Simulation summary

crystal; symmetry; system; method; remark; result; observed
Sr2OBr2; Cmmm; on the lattice of Sr2OCl2; HSE06@PBE; -; computed band-gap energy 4.6 eV; -
ordered ZnS0.75Te0.25; #156; -; MACE-MPA-0 (machine-learned potential); -; "VRH shear modulus G 24.20 GPa; aggregate Young's modulus Y (VRH) 63.65 GPa; C11 88.36 GPa; C12 43.16 GPa; C13 34.47 GPa; C33 116.7 GPa"; -
AuCuHg2Si2; #22; at 15 GPa; DFT-PBEsol; -; density of states within about 0.2 eV of the Fermi energy 0.330 states/eV per atom; -
CoClBr; -; two-dimensional structure; DFT-PBE; doubtful; valence band maximum below the vacuum level 5.7 eV; -
theta-tantalum nitride; #187; -; DFT-PBE; doubtful: it includes the strain energy of another functional's geometry; formation energy from the elements -1.1 eV per atom; TaN (hexagonal): formation enthalpy -251 kJ/mol (298 K)
ordered MgZr0.5Ti0.5O3; #123; -; AM05; doubtful; reciprocal of the direction-averaged inverse hole effective mass 1.607 m₀; -
RhIr3O8; #65; +3.38% [001]/[010] shear strain; DFT-PBE; -; "density of states within about 0.4 eV of the Fermi energy 0.492 states/eV per atom; strain energy Es 4.059 meV/atom; shear stress 3.542 GPa"; -
Bi2InSbTe6; #160; -; r2SCAN+rVV10; -; computed band-gap energy 0.0 eV; -
Ag2In2GeS6; #9; +2.25% [010]/[001] shear strain; PET-OMat-S (machine-learned potential); -; "strain energy Es 0.705 meV/atom; shear stress 0.400 GPa"; -
HfTi3O8; Cm; -; DFT-PBE; -; "lattice parameter along the a axis 12.53 Å; unit-cell edge length b 3.826 Å; lattice parameter c 6.718 Å; density ρ 4.849 g cm⁻³; mean nearest-neighbor separation 1.882 Å; interaxial angle β in the conventional cell 106.9 °"; -
ruthenium monosilicide; #225; -; MACE-MPA-0 (machine-learned potential); -; average volume per atom 15 A^3/atom; -
potassium tetrafluoroargentate(II); #65; -; DFT-PBE; -; "density ρ 3.149 g cm⁻³; mean nearest-neighbor separation 2.310 Å; lattice parameter along the a axis 6.331 Å; unit-cell edge length b 11.42 Å; lattice parameter c 3.822 Å; average distance from the K site to its 4 nearest neighbors 2.562 Å"; -
NbWHf2Ge8; #47; lattice fixed to that of NbWMo2Ge8; DFT-PBEsol; -; "mean nearest-neighbor separation 2.676 Å; average distance from the Hf site to its 10 nearest neighbors 2.769 Å"; -
Li2TaNbO6; R-3; +1.6% biaxial strain in the (0001) plane, other dimensions held; DFT-PBEsol; -; electron band mass 0.60 m₀; -
ordered Hf0.5Ti0.5O2; #109; (001) biaxial strain, ε = +1.5%; DFT-PBEsol; -; "lattice parameter along the a axis 6.782 Å; lattice parameter c 6.111 Å; density ρ 6.862 g cm⁻³; mean nearest-neighbor separation 1.973 Å; smallest first-neighbour distance of titanium 1.948 Å; longest Ti–neighbour distance in the first coordination sphere 2.066 Å"; unstrained Hf0.5Ti0.5O2 (Pbcn): density 7.21 g/cm³
lithium hexafluoroaurate; #148; (0001) biaxial strain, ε = +1.6%; DFT-PBEsol; doubtful; lattice parameter along the a axis 5.152 Å; unstrained LiAuF6 (R-3): a = 5.003, c = 13.716 Å (299 K, synchrotron powder XRD)
L12 TaRh3; #221; -; DFT-PBEsol; -; average volume per atom 14 A^3/atom; volume 14.38 Å³/atom (diffraction)
PtNiGeSi; Pm; -1% biaxial strain in the (010) plane; DFT-PBE; -; "lattice parameter along the a axis 5.380 Å; unit-cell edge length b 3.617 Å; lattice parameter c 5.950 Å; density ρ 10.17 g cm⁻³; mean nearest-neighbor separation 2.371 Å; smallest first-neighbour distance of nickel 2.281 Å"; -
Au2Te2S; -; two-dimensional structure; PBE+rVV10L; -; E_vac − EF 4.8 eV; -
ordered InP0.75As0.25; #160; ε_biax = +2% in the (0001) plane, all other strains zero; PBE+D3(BJ); -; "strain energy Es 9.446 meV/atom; average in-plane stress (σxx + σyy)/2 (tensile > 0) 2.708 GPa"; -
Zn2NCl; #160; (0001) biaxial strain, ε = +2%; PBE+D3(BJ); -; average volume per atom 17 A^3/atom; -
GeFe2O4; Fd-3m; -; DFT-PBEsol; -; "density of states within about 0.4 eV of the Fermi energy 0.486 states/eV per atom; DOS spin polarization near EF -98.64 %; largest single-site spin moment (m_max) 3.573 μ_B"; ordered moment 3 μB (for Fe, give or take 0.1, in a non-coplanar order with six propagation vectors, by neutron diffraction, on a single crystal)
gamma-TaNO; -; (001) biaxial strain, ε = +0.8%; DFT-PBEsol; doubtful; reciprocal of the direction-averaged inverse hole effective mass 1.124 m₀; -
PbAlSiH; P3m1; -; r2SCAN+rVV10; -; average volume per atom 19 A^3/atom; -